DFT (r2SCAN) gives K3Ta2PO9 [P-3m1] a ΔH_f of -2.54 eV atom⁻¹.
MS-PBEl predicts that W8Al3C [P422] has a V/N of 14.3 Å^3/atom.
PET-OMat-S+D3(BJ) (machine-learned potential) gives In3Al2P2As3 [R3m] (+1% biaxial strain in the (0001) plane) a strain energy of 2.017 meV atom⁻¹ and an average of the two in-plane principal stresses (tension taken as positive) of 1.292 GPa.
rVV10 gives CuC2N3 [Cmcm] (+2% biaxial strain in the (001) plane) (remark: without LO-TO splitting) a highest Γ-point phonon frequency of 2320 cm-1. Measurements on unstrained CuC2N3 (Cmcm) find a highest zone-centre phonon of 2294 cm⁻¹ (powder, Raman and infrared spectroscopy).
r2SCAN+rVV10 gives Bi2Te3 [C2/m] (remark: doubtful: it includes the strain energy of another functional's geometry) an E − E(R-3m) of 70.51 meV atom⁻¹.
MS1 gives YZnGa [P6_3mc] (at 4 GPa) a computed energy band gap of 0.00 eV.
DFT-LDA gives Zr3CdC [Pm-3m] a ΔH_f of -0.52 eV atom⁻¹.
PET-OMAD-S (machine-learned potential) predicts that BaAg2SeTe [P3m1] (remark: doubtful: the cell is unstable against strain in DFT) has an elastic modulus C11 of 72.39 GPa, an elastic modulus C12 of 35.04 GPa, an elastic modulus C13 of 32.67 GPa, an elastic modulus C33 of 72.02 GPa and an elastic modulus C44 of -7.95 GPa.
DFT (r2SCAN) gives half-Heusler ErPdBi a computed energy band gap of 0.00 eV.
PET-OMAD-S (machine-learned potential) predicts that TaMoCN [R3m] has an elastic modulus C44 of 111.2 GPa and a ν_VRH of 0.322.
GAM gives RuCuAl2 [Cmmm] a ΔH_f of -0.50 eV atom⁻¹.
WC predicts that Ba3SiSe4O [R3m] (remark: doubtful: it includes the strain energy of another functional's geometry) has a ΔH_f of -1.80 eV atom⁻¹.
DFT (r2SCAN) gives TiCoAgCu [P4mm] (at 8 GPa) a V/N of 13.1 Å^3/atom.
MS-B86bl gives CaCdAsH [P63mc] a ΔH_f of -0.56 eV atom⁻¹.
PET-OMat-S (machine-learned potential) gives Ba2LaRuO6 [P-1] (at 16 GPa) (remark: not the ground state) a V/N of 14.4 Å^3/atom. Measurements on Ba2LaRuO6 (P-1) at ambient pressure find a volume of 15.59 Å³/atom (diffraction).
DFT-LDA predicts that TaWS3Se [P3m1] has a N(E) within ~0.2 eV of E_F of 0.441 states/eV per atom.
PET-MAD-S 1.6 (machine-learned potential) gives Mo5Al [Cmmm] (remark: without LO-TO splitting) a highest Γ-point phonon frequency of 351 cm-1.
PET-MAD-S 1.6 (machine-learned potential) predicts that SnN2 [Pa-3] has a direction-averaged lattice contribution to the thermal conductivity at room temperature of 46.84 W/m-K and an average lattice thermal conductivity of the isotopically pure crystal at room temperature of 55.88 W/m-K.
rVV10 gives In3AlS6 [Cm] (+2.4% shear strain between [100] and [010]) (remark: without LO-TO splitting) a highest Γ-point phonon frequency of 507 cm-1.
DFT-LDA gives sinoite (Si2N2O) (+1.5% biaxial strain in the (001) plane) a computed energy band gap of 4.74 eV.
MACE-MPA-0 (machine-learned potential) predicts that Na2CdSnSe4 [I-4] has a frequency of the lowest Γ-point optical mode (negative values denote imaginary frequencies) of 43.48 cm-1.
DFT (r2SCAN) predicts that Gd3ScO [Pm-3m] (+2.4% biaxial strain in the (001) plane, other dimensions held) (remark: not the ground state) has a net magnetization of 4.96 Bohr magnetons per atom.
hybrid DFT (HSE06) predicts that RaSrBiAsO6 [R3] has a computed direct band gap of 3.812 eV.
DFT-LDA gives SrYGa [I4/mmm] a N(E) within ~0.2 eV of E_F of 0.431 states/eV per atom.
hybrid DFT (HSE06) gives NaSrRhF6 [P312] (remark: doubtful) a conduction-band effective mass of 4.14 mₑ.
DFT (PBEsol) gives ZrS [P4/nmm] (-0.8% biaxial strain in the (110) plane) a V/N of 17.0 Å^3/atom. Experimentally, unstrained ZrS (P4/nmm) has a volume of 19.88 Å³/atom (diffraction).
DFT (PBEsol) gives HfPt2Cu [I4/mmm] an elastic modulus C13 of 181.4 GPa, an elastic modulus C33 of 331.0 GPa, an elastic modulus C44 of 105.9 GPa, a ν_VRH of 0.327, a longitudinal sound velocity v_l (polycrystalline) of 4.431 km s⁻¹ and a polycrystalline transverse sound velocity of 2.246 km s⁻¹.
SevenNet-0 (machine-learned potential) gives BaSrCo3O5 [Amm2] (remark: doubtful: it relaxed to a cell whose proportions differ from the given one's by over 8%) a frequency of the lowest Γ-point optical mode (negative values denote imaginary frequencies) of -69.18 cm-1.
DFT (PBEsol) gives Fe2CoGe [P4/mmm] (on the lattice of Fe2SiGe) a net magnetization of 1.03 Bohr magnetons per atom. Experiment gives unstrained Fe2CoGe (F-43m) a saturation moment per atom of 1.25 μB (polycrystal, 5 K, SQUID magnetometry at 5 T).
evGW0@PBEsol predicts that HfS2 [R-3m] (at 1 GPa) has a computed energy band gap of 1.87 eV. Measurements on HfS2 (P-3m1) at ambient pressure find a band gap of 2.06 eV (20 K, transmittance and thermoreflectance).
DFT-LDA predicts that NaSrIrH6 [F-43m] has a ν_VRH of 0.255, a longitudinal sound velocity v_l (polycrystalline) of 4.011 km s⁻¹, a polycrystalline transverse sound velocity of 2.300 km s⁻¹ and a θ_D from the mean sound velocity of 343.4 K.
DFT-LDA gives CaPb2SnTe4 [P4/mmm] (-1.2% biaxial strain in the (001) plane) a computed direct band gap of 0.577 eV.